Computed values

Co4ScMg (F-43m)
functional: DFT-PBEsol
elastic tensor component C44: 69.39 GPa
highest zone-center phonon frequency of the computed cell: 346.2 cm⁻¹
maximum site-projected spin moment: 1.263 μ_B
ν (Hill average): 0.330
vL (polycrystal): 5.745 km/s
vt (polycrystal): 2.893 km/s

Cd5ZnTe6 (R3)
functional: DFT-PBEsol
ΔHf: -0.38 eV per atom

MgInF3 (Pm-3m)
functional: vdW-DF-cx
bulk modulus K: 77 GPa

Ga3AgLa2 (Cm)
functional: DFT-PBEsol
mean atomic volume: 22.3 Å³/atom

InCuPd2 (I4/mmm)
functional: DFT-PBEsol
DOS within ~0.4 eV of EF: 0.267 states/eV per atom

TlNaFr2F6 (Fm-3m)
functional: DFT-r2SCAN
remark: doubtful
orientationally averaged effective hole mass (harmonic average): 5.866 m_e

TiPtHg (P4/nmm)
functional: vdW-DF2
remark: doubtful: it relaxed to a cell whose proportions differ from the given one's by over 8%
DOS within ~0.2 eV of EF: 0.834 states/eV per atom

2H-TaS2 (P63/mmc), -1.5% uniaxial strain along [1-100]
functional: HSE06+D3(BJ)
remark: without LO-TO splitting
top zone-centre optical mode: 423 cm⁻¹
experiment: unstrained TaS2 (2H, P63/mmc): highest zone-centre phonon 404 cm⁻¹ (single crystal, 300 K, Raman spectroscopy)

KCO3 (R-3c)
functional: DFT (LDA)
DOS within ~0.2 eV of EF: 1.067 states/eV per atom

SnAl2SrO6 (R3)
functional: DFT-PBEsol
mean atomic volume: 10.7 Å³/atom

CdLiCsSe2 (I-4m2), fixed CsLiCdS2 cell
functional: WC
calculated minimum vertical band gap: 1.765 eV

HfTiS4 (P-6m2)
functional: HSE06+D3(BJ)
calculated minimum vertical band gap: 1.460 eV

Au3Ni (C2/m)
functional: PET-OMat-S (machine-learned potential)
highest zone-center phonon frequency of the computed cell: 225.3 cm⁻¹

Mg4CsPAs2 (P4/mmm), under biaxial strain of +1% in the (100) plane
functional: DFT-r2SCAN
elastic strain energy: 1.180 meV/atom
mean in-plane stress (negative in compression): 0.704 GPa

ZnPb3S3Te (Pm)
functional: DFT-PBEsol
conduction-band effective mass: 0.61 m_e

In4Sb3P (Cm)
functional: PET-MAD-S 1.6 (machine-learned potential)
Voigt–Reuss–Hill shear modulus: 21.10 GPa
VRH Young's modulus: 55.05 GPa
ν (Hill average): 0.305
estimated Vickers hardness (empirical correlation): 3.185 GPa
vL (polycrystal): 3.706 km/s
vt (polycrystal): 1.964 km/s